DFT results

LDA run on NbNiSi (F-43m) finished: cell volume per atom = 14.5 A^3/atom
vdW-DF-cx run on intermetallic Sr2Hg4CdIn (R-3m), -0.8% uniaxial strain along [1-100] finished: cell volume per atom = 24.7 A^3/atom
r2SCAN run on nickel chromium oxide (NiCrO4) (Cmcm), +0.5% uniaxial strain along [100] finished: cell volume per atom = 11.4 A^3/atom [experiment: unstrained NiCrO4 (Cmcm): volume = 11.51 Å³/atom (diffraction)]
GFN1-xTB (tight binding) run on ordered In0.25Ga0.75P0.75As0.25 (Cm) finished: cell volume per atom = 23.3 A^3/atom
CHGNet 0.3.0 (machine-learned potential) run on Ga2AlAs3 (Imm2), -0.8% biaxial strain in the (001) plane finished: cell volume per atom = 23.6 A^3/atom
GFN1-xTB (tight binding) run on gallium nitride (GaN), +2% uniaxial strain along [0001] finished: cell volume per atom = 13.1 A^3/atom [experiment: unstrained GaN (P63mc): volume = 11.52 Å³/atom (diffraction)]
EAM (force field) run on Ni (I4/mmm) finished: cell volume per atom = 10.9 A^3/atom [experiment: Ni (Fm-3m): volume = 10.94 Å³/atom (293 K, diffraction)]
MACE-MPA-0 (machine-learned potential) run on SiNb3C2N2 (P-6m2) finished: cell volume per atom = 11.0 A^3/atom
PET-OMat-S (machine-learned potential) run on lithium bismuth niobium oxide (Li2BiNbO6) (R3) finished: cell volume per atom = 11.6 A^3/atom
GFN1-xTB (tight binding) run on Si3C (R3m) finished: cell volume per atom = 16.3 A^3/atom
PET-OMat-S (machine-learned potential) run on In2GaAs3 (I-4m2), -1.6% biaxial strain in the (001) plane finished: cell volume per atom = 27.2 A^3/atom
PBEsol run on palladium cobalt silicide (PdCoSi4) (R-3m), at 1.5 GPa finished: cell volume per atom = 13.9 A^3/atom
PBEsol run on Al4SbAs3 (P-43m) finished: cell volume per atom = 24.4 A^3/atom
PBE run on MoGeSi (I4mm), +3% uniaxial strain along [110] finished: cell volume per atom = 14.8 A^3/atom
LDA run on SrNbO2S (P4/mmm) finished: cell volume per atom = 15.6 A^3/atom
GFN1-xTB (tight binding) run on tungsten molybdenum sulfide (WMo2S6) (Cm) finished: cell volume per atom = 17.3 A^3/atom
PET-OMAD-S (machine-learned potential) run on yttrium gallium aluminum nitride (YGaAl2N4) (P-42m) finished: cell volume per atom = 12.4 A^3/atom
PBE run on barium lead zirconium oxide (BaPbZr2O6) (Pmm2), +1.6% uniaxial strain along [001] finished: cell volume per atom = 15.4 A^3/atom
PBE run on GeSi13 (R3m), -1% biaxial strain in the (0001) plane finished: cell volume per atom = 20.3 A^3/atom
rev-vdW-DF2 run on ordered GeSe0.75S0.25 (P-1) finished: cell volume per atom = 22.9 A^3/atom
SevenNet-0+D3(BJ) (machine-learned potential) run on ZrSSe (P3m1) finished: cell volume per atom = 22.8 A^3/atom
r2SCAN run on barium strontium tin oxide (BaSr2Sn3O9) (P4/mmm) finished: cell volume per atom = 13.7 A^3/atom
PBE+U run on tin zinc oxide (SnZnO2) (P-4m2) finished: cell volume per atom = 15.4 A^3/atom
PBEsol run on cobalt boride (Co4B3) (C2/c), +1% uniaxial strain along [100] finished: cell volume per atom = 8.0 A^3/atom